{"compound": "Re3C", "space_group": "Cmcm", "method": "SevenNet-l3i5 (machine-learned potential)", "atomic volume [A^3/atom]": 13}
{"compound": "TaVCrC", "space_group": "P-3m1", "method": "PET-OMat-S (machine-learned potential)", "atomic volume [A^3/atom]": 13}
{"compound": "GeSi2O6", "space_group": "C2", "system": "keeping the TiSi2O6 lattice", "method": "r2SCANh", "computed lowest direct band-gap energy E_dir [eV]": 6.253}
{"compound": "GeZnO2", "space_group": "P-4m2", "method": "GGA-PBE", "formation energy [eV atom⁻¹]": -1.0}
{"compound": "L12 PtCu3", "method": "GGA-PBEsol", "density of states within about 0.2 eV of the Fermi energy [states/eV per atom]": 0.449, "G_VRH [GPa]": 64.74, "Hill Young's modulus E_H [GPa]": 175.1, "stiffness matrix element C11 [GPa]": 243.9, "stiffness matrix element C12 [GPa]": 174.1, "stiffness matrix element C44 [GPa]": 97.80}
{"compound": "InGa3Al2N6", "space_group": "Pm", "system": "+2% strain applied along the [010] axis", "method": "SevenNet-l3i5 (machine-learned potential)", "atomic volume [A^3/atom]": 12}
{"compound": "Mn2Ni4InGa", "space_group": "R-3m", "system": "ε = -3.6% along [1-100], all other strain components zero", "method": "PET-OMat-S (machine-learned potential)", "strain energy E_s [meV/atom]": 14.30, "uniaxial stress (tension positive) [GPa]": -10.38}
{"compound": "Nb2AlC MAX phase", "system": "keeping the Nb2GaC lattice", "method": "GGA-PBEsol", "stiffness matrix element C33 [GPa]": 319.9, "stiffness matrix element C44 [GPa]": 163.2}
{"compound": "WC-type WN", "system": "(0001) biaxial strain, ε = +3%", "method": "CHGNet 0.3.0 (machine-learned potential)", "atomic volume [A^3/atom]": 11, "observed": "unstrained WN (P-6m2): volume = 10.23 Å³/atom (diffraction)"}
{"compound": "MoPtSi", "space_group": "F-43m", "method": "GGA-PBE", "compression modulus [GPa]": 189}
{"compound": "Pb3SnTi2O9", "space_group": "P4mm", "system": "(001) biaxial strain, ε = -0.5%", "method": "GGA-PBEsol", "computed band gap [eV]": 1.6}
{"compound": "wurtzite InP", "space_group": "P63mc", "system": "+1% strain applied along the [0001] axis", "method": "HSE06@PBE", "computed lowest direct band-gap energy E_dir [eV]": 1.217, "observed": "InP (P63mc): band gap = 1.42 eV (nanostructure, 300 K, photoluminescence)"}
{"compound": "BiSbSTe2", "space_group": "R3m", "system": "(0001) biaxial strain, ε = +2%", "method": "PBEsol+D3(BJ)", "strain energy E_s [meV/atom]": 5.057, "mean in-plane normal stress in the tension-positive convention [GPa]": 1.482}
{"compound": "PtCrO2", "space_group": "R-3m", "method": "GGA-PBEsol", "remark": "not the ground state", "atomic volume [A^3/atom]": 11}
{"compound": "W2MoSi6", "space_group": "C2/m", "system": "+0.75% uniaxial strain along [100]", "method": "PET-OMat-S (machine-learned potential)", "atomic volume [A^3/atom]": 14}
{"compound": "Sn2SSe", "space_group": "Amm2", "system": "-1% biaxial strain in the (001) plane", "method": "rev-vdW-DF2", "distance from tin to the furthest atom in its first coordination sphere [Å]": 2.950, "ε_zz (z normal to the (001) plane) [%]": 0.323}
{"compound": "CaCdGe", "space_group": "P-62m", "system": "keeping the CaCdSn lattice", "method": "WC", "density of states within about 0.2 eV of the Fermi energy [states/eV per atom]": 0.172}
{"compound": "wurtzite CdS", "space_group": "P63mc", "system": "+2.25% shear strain between [0001] and [1-100]", "method": "HSE06@PBE", "computed band gap [eV]": 2.1, "observed": "unstrained CdS (P63mc): band gap = 2.42 eV"}
{"compound": "PtCo3Si4", "space_group": "Pm", "method": "PET-OMat-S (machine-learned potential)", "remark": "without LO-TO splitting", "top zone-centre optical mode [cm-1]": 438}
{"compound": "Ba2ScNbO6", "space_group": "Pmm2", "system": "(010) biaxial strain, ε = +2.4%", "method": "GW (G₀W₀@PBE)", "computed band gap [eV]": 3.0}
{"compound": "Os2P2NCl", "space_group": "Pc", "method": "r2SCAN meta-GGA", "remark": "doubtful: it includes the strain energy of another functional's geometry", "formation energy [eV atom⁻¹]": 0.1}
{"compound": "Rb5Fe2CrO6", "space_group": "I-42d", "method": "PBE+U", "a-axis length [Å]": 8.763, "cell length c [Å]": 15.32}
{"compound": "cubic BaZrO3", "space_group": "Pm-3m", "method": "r2SCAN meta-GGA", "remark": "without LO-TO splitting", "top zone-centre optical mode [cm-1]": 496, "observed": "highest zone-centre phonon = 520 cm⁻¹ (cubic perovskite, ceramic, IR spectroscopy)"}
{"compound": "WMo2N3", "space_group": "C2/m", "method": "r2SCAN meta-GGA", "atomic volume [A^3/atom]": 10}